Ag3AsS3 (R3c): theory against experiment

Density
- calculated, PBE: 5.14 g/cm³
- calculated, r²SCAN+rVV10: 5.62 g/cm³
- calculated, r2SCAN: 5.41 g/cm³
- calculated, HSE06: 5.17 g/cm³
- calculated, PBEsol: 5.737 g/cm³
- experiment: 5.55 g/cm³ (proustite)
- experiment: 5.595 g/cm³ (proustite, 299 K, X-ray density)
- experiment: 5.57 g/cm³ (proustite)
- experiment: 5.6 g/cm³ (proustite, specific gravity, rounded)

Electronic dielectric constant
- calculated, r²SCAN shifted to the HSE06 gap: 7.25
- calculated, r2SCAN: 7.5
- calculated, HSE06: 6.8
- calculated, PBEsol: 9.714
- experiment: 7.45 (proustite, in the basal plane, 295 K)
- experiment: 6.3 (proustite, along c, 295 K)

Formation energy
- calculated, vdW-DF-cx: -0.161 eV/atom
- calculated, r²SCAN+rVV10: -0.154 eV/atom
- calculated, PET-OMat-S (machine-learned potential): -0.109 eV/atom
- calculated, HSE06: -0.176 eV/atom
- calculated, r2SCAN: -0.166 eV/atom
- calculated, MACE-MPA-0 (machine-learned potential): -0.109 eV/atom
- calculated, PET-MAD-S 1.6 (machine-learned potential): -0.184 eV/atom
- calculated, PBEsol: -0.093 eV/atom
- calculated, PBE: -0.109 eV/atom
- experiment: -121.4 kJ/mol, or -0.1797 eV/atom (formation enthalpy, powder, 298 K, EMF with solid electrolyte)
- experiment: -111 kJ/mol, or -0.165 eV per atom (formation enthalpy, by high-temperature calorimetry)